Computed values

With vdW-DF-cx, we obtain for VRh2Cu in Ama2 (on the lattice of VRh2Pt) a density of states within about 0.2 eV of the Fermi level of 0.639 states/eV per atom. With r2SCAN meta-GGA, we obtain for MnAu5 in P-62m (+6.75% shear strain between [0001] and [1-100]) a density of states within about 0.2 eV of the Fermi level of 0.332 states/eV per atom, a spin polarisation near the Fermi level of -19.10 %, a largest spin moment on one atom of 4.424 μB, an energy relative to the unstrained cell of 6.219 meV/atom and a shear stress of 1.688 GPa. Calculations on Zr3Ir2NiZnAl2 in Amm2 with HSE06 hybrid DFT yield a density of states within about 0.2 eV of the Fermi level of 0.446 states/eV per atom. With rSCAN, we obtain for PtCoO2 in R-3m a density of states within about 0.2 eV of the Fermi level of 0.129 states/eV per atom. Calculations on CaCu2GaAl in I-4m2 with r2SCAN+SOC yield a density of states within about 0.2 eV of the Fermi level of 0.439 states/eV per atom. With r2SCAN+SOC, we obtain for TaV2W2Mo in Amm2, no. 38 (on the lattice of TaNb2W2Mo) a density of states within about 0.2 eV of the Fermi level of 1.018 states/eV per atom. Calculations on LaIrPt in P-6m2, no. 187 (on the lattice of LaIrNi) with DFT (PBEsol) yield a density of states within about 0.2 eV of the Fermi level of 0.368 states/eV per atom, a mean Fermi velocity of 2.696 10⁵ m/s, a Drude plasma energy (mean over directions) of 2.151 eV, a Drude plasma energy (in the basal plane) of 2.134 eV, a Drude plasma energy (along c) of 2.185 eV and a resistivity times mean free path, ρλ (mean over directions) of 40.03 10⁻¹⁶ Ω m². With LAK, we obtain for D022 VNi3 in I4/mmm, no. 139 (+1.6% uniaxial strain along [001], other dimensions held) a density of states within about 0.2 eV of the Fermi level of 0.619 states/eV per atom and a mean Fermi velocity of 2.926 10⁵ m/s. With DFT-LDA, we obtain for Sn2GeSi2 in R-3m, no. 166 (+1.6% biaxial strain in the (0001) plane) a density of states within about 0.2 eV of the Fermi level of 0.129 states/eV per atom, an energy relative to the unstrained cell of 5.084 meV/atom and a mean in-plane stress, positive in tension of 1.925 GPa. Calculations on MgPt2Al in I4/mmm, no. 139 with vdW-DF3-opt1 yield a density of states within about 0.2 eV of the Fermi level of 0.269 states/eV per atom and a mean Fermi velocity of 9.066 10⁵ m/s. With r2SCAN-L, we obtain for ZrMo2SiC4 in P3m1, no. 156 (-0.5% biaxial strain in the (10-10) plane) a density of states within about 0.2 eV of the Fermi level of 0.341 states/eV per atom. Calculations on FeCu2Sn4 in I4/mmm, no. 139 with PBEsol+SOC yield a density of states within about 0.2 eV of the Fermi level of 0.480 states/eV per atom. Calculations on Hf2TiTe6 in P-3m1 with rVV10 yield a density of states within about 0.2 eV of the Fermi level of 0.399 states/eV per atom. With HSE06 hybrid DFT, we obtain for ruthenium monosilicide in P2_1/c, no. 14 (on the lattice of CoSi) a density of states within about 0.2 eV of the Fermi level of 0.224 states/eV per atom. With vdW-DF3-opt1, we obtain for SrPb2Bi in P4/mmm a density of states within about 0.2 eV of the Fermi level of 0.570 states/eV per atom. With HSE12s, we obtain for In7Sn2 in P-31m, no. 162 (remark: doubtful) a density of states within about 0.2 eV of the Fermi level of 0.418 states/eV per atom. Calculations on Hf3TaN3 in R3m (on the lattice of Hf3ZrN3) with r2SCAN meta-GGA yield a density of states within about 0.2 eV of the Fermi level of 0.375 states/eV per atom. Calculations on SnGe in P6_3mc, no. 186 with DFT-LDA yield a density of states within about 0.2 eV of the Fermi level of 0.024 states/eV per atom. Calculations on MoGe in P2_13, no. 198 with vdW-DF-cx yield a density of states within about 0.2 eV of the Fermi level of 0.753 states/eV per atom. Calculations on tungsten dioxide in Fm-3m, no. 225 (at 15 GPa) with DFT (PBEsol) yield a density of states within about 0.2 eV of the Fermi level of 1.316 states/eV per atom and a mean Fermi velocity of 2.225 10⁵ m/s. With r2SCAN meta-GGA, we obtain for Co3TlAl2 in P4/mmm (on the lattice of Co3GeAl2) a density of states within about 0.2 eV of the Fermi level of 0.551 states/eV per atom. With r2SCAN meta-GGA, we obtain for SbTe5 in P2/m, no. 10 (+3% biaxial strain in the (001) plane) a density of states within about 0.2 eV of the Fermi level of 0.450 states/eV per atom, an energy relative to the unstrained cell of 7.177 meV/atom and a mean in-plane stress, positive in tension of 1.136 GPa. Calculations on Pd3Sn in I4/mmm with r2SCAN+rVV10 yield a density of states within about 0.2 eV of the Fermi level of 0.321 states/eV per atom and a mean Fermi velocity of 8.593 10⁵ m/s. Calculations on Hf2ZrMoC4 in Pmmm, no. 47 with HSE06 hybrid DFT (remark: doubtful: the average over energy may be far from the value at the Fermi level itself, and can even change the other way) yield a density of states within about 0.2 eV of the Fermi level of 0.293 states/eV per atom. With DFT (PBEsol), we obtain for Lu4Ir2AgAuC2 in I4/mmm, no. 139 (+3.38% shear strain between [100] and [001]) a density of states within about 0.2 eV of the Fermi level of 0.276 states/eV per atom, an energy relative to the unstrained cell of 3.046 meV/atom and a shear stress of 1.648 GPa. Calculations on PdCuIn2 in Fm-3m, no. 225 with r2SCAN meta-GGA yield a density of states within about 0.2 eV of the Fermi level of 0.210 states/eV per atom and a mean Fermi velocity of 13.27 10⁵ m/s. Calculations on Au5Al in P4/mmm, no. 123 (on the lattice of Pt5Al) with HSE06 hybrid DFT yield a density of states within about 0.2 eV of the Fermi level of 0.212 states/eV per atom. Calculations on delafossite PdCoO2 in R-3m, no. 166 (+2.4% shear strain between [11-20] and [0001]) with DFT (PBEsol) yield a density of states within about 0.2 eV of the Fermi level of 0.191 states/eV per atom, a mean Fermi velocity of 4.466 10⁵ m/s, a Drude plasma energy (mean over directions) of 3.555 eV, a resistivity times mean free path, ρλ (mean over directions) of 22.59 10⁻¹⁶ Ω m², an energy relative to the unstrained cell of 1.123 meV/atom and a shear stress of 1.487 GPa. Measurements on unstrained PdCoO2 (R-3m) find a plasma energy of 4.13 eV (in the basal plane, Drude-Lorentz fit to infrared conductivity). Calculations on CaCo3SnGe in P-6m2 (on the lattice of CaRh3SnGe) with HSE06 hybrid DFT yield a density of states within about 0.2 eV of the Fermi level of 0.452 states/eV per atom and a largest spin moment on one atom of 2.003 μB. Calculations on TiRh2 in Cmmm, no. 65 (+1% biaxial strain in the (001) plane) with r2SCAN+SOC yield a density of states within about 0.2 eV of the Fermi level of 0.662 states/eV per atom, an energy relative to the unstrained cell of 2.929 meV/atom and a mean in-plane stress, positive in tension of 3.149 GPa. With DFT (PBEsol), we obtain for Hf3ZnN in Pm-3m a density of states within about 0.2 eV of the Fermi level of 0.507 states/eV per atom, a Drude plasma energy (mean over directions) of 3.955 eV and a resistivity times mean free path, ρλ (mean over directions) of 14.57 10⁻¹⁶ Ω m². Calculations on Sr2PdAl in R3m, no. 160 with WC yield a density of states within about 0.2 eV of the Fermi level of 0.809 states/eV per atom and a mean Fermi velocity of 4.134 10⁵ m/s.